Calculated properties

Ta2Mn (space group P2_1/m)
functional: HISS
remark: without LO-TO splitting
top optical phonon: 274 cm⁻¹

NbVC (space group P4/nmm)
functional: GGA-PBEsol
resistivity at 300 K: 13 μΩ cm

Sr2ZnWO6 (space group I4/m)
functional: PET-MAD-S 1.6 (machine-learned potential)
volume: 12 Å³ per atom
measured: Sr2ZnWO6 (Fm-3m): volume 12.59 Å³/atom (diffraction)

BeCuP (space group F-43m)
functional: r²SCANh
calculated band gap: 1.4 eV

Hf2GaBi3 (space group P-4m2)
functional: r²SCAN
lowest optical phonon at the zone centre (negative if imaginary): 57.56 cm⁻¹

V3Mo2 (space group R-3m)
functional: HSE06
bulk modulus: 237 GPa

Co3RuGeSi3 (space group R3)
functional: GGA-PBEsol
remark: without LO-TO splitting
top optical phonon: 416 cm⁻¹

Sc2ZnGeO6 (space group R3)
functional: rigid-ion Morse (force field)
remark: without LO-TO splitting
top optical phonon: 802 cm⁻¹

Rb3SbSe4 (space group I-43m)
functional: HSE06
calculated smallest direct gap: 2.760 eV

ordered Rb0.5K0.5O3 (space group C2/m)
functional: r²SCAN
lattice constant a: 7.518 Å
lattice constant b: 5.486 Å
lattice constant c: 6.590 Å
density: 2.698 g/cm³
mean distance to the nearest neighbour: 1.663 Å
β of the conventional cell: 92.52 °

GaAl2B2N5 (space group R3m), -2.25% equibiaxial strain in (0001), other strain components zero
functional: PET-OMat-S (machine-learned potential)
energy relative to the unstrained cell: 16.19 meV/atom
mean in-plane stress, positive in tension: -13.33 GPa

LaAuOS (space group Cmme)
functional: GGA-PBEsol
remark: doubtful
mean electronic relative permittivity: 9.358
long-wavelength refractive index (mean over directions): 3.059

Ti2Mo3WC3 (space group P3m1)
functional: HSE12s+SOC
calculated band gap: 0.0 eV

BiCrO3 (space group R-3c)
functional: WC
remark: not the ground state
energy of formation: -1.6 eV per atom

Cs4BeAs2 (space group R-3m)
functional: v2-sregTM
calculated band gap: 0.9 eV

Ba2SrPbPt2O6 (space group Cm)
functional: AM05
calculated smallest direct gap: 0.917 eV

zinc-blende ZnSe (space group F-43m)
functional: PET-MAD-S 1.6 (machine-learned potential)
mean lattice thermal conductivity at 300 K: 21.65 W/(m K)
mean lattice thermal conductivity at 300 K with a single isotope of each element: 23.09 W/(m K)
measured: thermal conductivity 19 W/(m K) (300 K)

Sr2Mn4PbGe3 (space group Amm2)
functional: PET-OMat-S (machine-learned potential)
lowest optical phonon at the zone centre (negative if imaginary): 58.63 cm⁻¹

NiWSe4 (space group P2/c)
functional: GGA-PBEsol
elastic Debye temperature: 260.9 K

Mo3S3Se2Te (space group P3m1)
functional: r²SCAN
density of states within about 0.2 eV of the Fermi level: 0.392 states/eV per atom

SrHg2In2 (space group I4/mmm)
functional: r²SCAN
volume: 27 Å³ per atom

K2NiF4-type Ba2RuO4
functional: r²SCAN
volume: 15 Å³ per atom

In3SbSeS (space group Cmcm)
functional: HSE06
remark: doubtful: the cell and its end members may not have kept one structure
energy of mixing from In3SbSe2 and In3SbS2 in the I4/mmm structure: 0.486 meV/atom

Cr2AlB2 (space group Cmmm)
functional: LDA
density of states within about 0.4 eV of the Fermi level: 0.560 states/eV per atom

Y3B2 (space group R-3m), on the lattice of Y3C2
functional: HSE06+D3(BJ)
lowest optical phonon at the zone centre (negative if imaginary): 50.54 cm⁻¹

NiAs-type NbS (space group P63/mmc), started as NiAs type
functional: HSE06
calculated band gap: 0.0 eV

ordered TaAs0.5P1.5 (space group P1)
functional: r²SCAN
shear modulus (Hill average): 117.0 GPa
Young's modulus (Hill average): 283.7 GPa
highest zone-centre vibration of the computed cell: 399.8 cm⁻¹
energy of mixing from TaAs2 and TaP2 in the C2/m structure: 11.19 meV/atom
Poisson's ratio (Hill average): 0.212
longitudinal speed of sound in a polycrystal: 6.002 km/s

α-Ti (space group P6_3/mmc), under biaxial strain of +2.4% in the (10-10) plane
functional: EAM (force field)
volume: 18 Å³ per atom
measured: unstrained Ti (P63/mmc): volume 17.66 Å³/atom (diffraction)

TiNbCr4 (space group F-43m)
functional: LDA
calculated band gap: 0.0 eV

RbNa2BN2 (space group I4/mmm)
functional: PET-OMAD-S (machine-learned potential)
volume: 16 Å³ per atom

PdSiS3 (space group C2/m), under uniaxial strain of -2.25% in the [010] direction, other dimensions fixed
functional: rVV10
remark: without LO-TO splitting
top optical phonon: 549 cm⁻¹

ordered MgHf0.5Zr1.5In3 (space group I4mm)
functional: TM
density of states within about 0.4 eV of the Fermi level: 0.554 states/eV per atom